When tetragonal Mo2 Ta1 in P4/mmm, no. 123 is calculated with WC, the density of states within about 0.2 eV of the Fermi energy is 0.472 states/eV per atom. We ran HLE17 on hexagonal Cu2 Hf1(10-11) in P6/mmm, no. 191 (11.2 Å film) and found that its density of states within about 0.2 eV of the Fermi energy is 0.724 states/eV per atom. We ran HSE06 on Ru incorporated on the Mn sublattice in Heusler MnCo2Si in Fm-3m, no. 225 (1 in 8) (remark: doubtful: it includes the strain energy of another functional's geometry) and found that its substitutional energy is -0.23 eV. When Pb incorporated on the Si sublattice in orthorhombic Cu2 Mg1 S4 Si1 in Pmn2_1, no. 31 (1 in 4) is calculated with r2SCAN+rVV10 (remark: doubtful), the computed widest DOS gap near the Fermi level E_F is 1.470 eV. When undoped Cu2 Mg1 S4 Si1 (Pmn21) is measured, the band gap is 3.2 eV (powder, UV/Vis/NIR diffuse reflectance).